With GGA-PBEsol, we obtain for chalcopyrite As2BeSi (remark: doubtful) a static dielectric constant of 11.9.

With r²SCAN, we obtain for BaO2Sr (No. 123) a computed band gap of 2.61 eV.

With r2SCAN+rVV10, we obtain for GeSSnTe (No. 160) a volume of 26.1 Å³/atom.

Calculations on cubic ZrO2 (Fm-3m) with r²SCAN yield a hole mass (harmonic mean over directions) of 0.709 m_e.

Calculations on orthorhombic Ag3Sn ((010) in-plane biaxial strain of +2.4%, no out-of-plane cell relaxation) with PW91 yield a density of states within about 0.2 eV of the Fermi level of 0.290 states/eV per atom.

With GGA-PBE, we obtain for AgAl3 (P4/mmm) (-3% biaxial strain in the (001) plane, other dimensions held) (remark: without LO-TO splitting) a highest zone-center phonon of 320 cm-1.

With GGA-PBEsol, we obtain for copper gallium sulfide (CuGaS2) (No. 166) (remark: without LO-TO splitting) a highest zone-center phonon of 281 cm-1. Measurements on CuGaS2 (chalcopyrite, I-42d) find a highest zone-centre phonon of 372 cm⁻¹ (Raman spectroscopy).

Calculations on AsGaInSb (No. 156) (biaxially strained by -1.2% in the (0001) plane) with PBE+D3 yield a density of states within about 0.2 eV of the Fermi level of 0.125 states/eV per atom.

With SevenNet-l3i5 (machine-learned potential), we obtain for a sheet of InGaTe2 a formation energy of -0.33 eV/atom.

With mBJ, we obtain for CdHgSe3Zn (No. 156) an electron effective mass of 0.12 m_e.

Calculations on HgInO2 (P4mm) with GGA-PBEsol (remark: doubtful) yield a mean Fermi velocity of 4.522 10⁵ m/s.

With GGA-PBE, we obtain for O4SiSn (No. 216) an electron effective mass of 0.47 m_e.

With CHGNet 0.3.0 (machine-learned potential), we obtain for CrGe3La (No. 194) a volume of 19.2 Å³/atom. As measured, CrGe3La (P63/mmc) has a volume of 19.20 Å³/atom (295 K, diffraction).

With HSE06@PBE, we obtain for AlInS3 (No. 194) (ε_[11-20] = -1%, uniaxial) a computed smallest direct gap of 2.232 eV.

With DFT-LDA, we obtain for LaAuGa3 (I-4m2) a density of 9.412 g/cm³, a mean distance to the nearest neighbour of 2.650 Å, a lattice constant a of 4.262 Å, a lattice constant c of 10.59 Å and a mean distance from the Au site to its 4 nearest neighbours of 2.566 Å.

With HSE, we obtain for AuCo4InS8 (No. 216) (4 GPa) a computed smallest direct gap of 1.995 eV.

With r2SCAN0, we obtain for Br6NiSn (No. 146) a magnetic moment of 0.25 μB/atom.

With PBE+D3(BJ), we obtain for WMoS2Se2 (P-6m2) a formation energy of -0.77 eV/atom.

Calculations on a 2D sheet of In2SeTe with r²SCAN yield a lattice constant a of 4.189 Å, a mean distance to the nearest neighbour of 2.750 Å and a height between the outermost atoms of 5.428 Å.

Calculations on Pb3Sb (Pmmm) with GGA-PBEsol yield a density of 10.51 g/cm³, a mean distance to the nearest neighbour of 3.441 Å, a lattice constant a of 4.837 Å, a lattice constant b of 4.896 Å, a lattice constant c of 4.959 Å and a mean distance from the Pb site to its 6 nearest neighbours of 3.449 Å.

Calculations on Al2GaSb3 (No. 44) with GGA-PBE yield a lowest optical phonon at the zone centre (negative if imaginary) of 59.40 cm⁻¹.

With WC, we obtain for In2GaAlO6 (P-6m2) a computed smallest direct gap of 1.951 eV.

Calculations on GeMg2O6Si (No. 146) with SevenNet-0+D3(BJ) (machine-learned potential) (remark: without LO-TO splitting) yield a highest zone-center phonon of 743 cm-1.

Calculations on FePt (No. 166) with GGA-PBE (remark: doubtful: it includes the strain energy of another functional's geometry) yield a formation energy of -0.12 eV/atom. When FePt (P4/mmm) is measured, the formation enthalpy is -45.9 kJ/mol (give or take 0.02).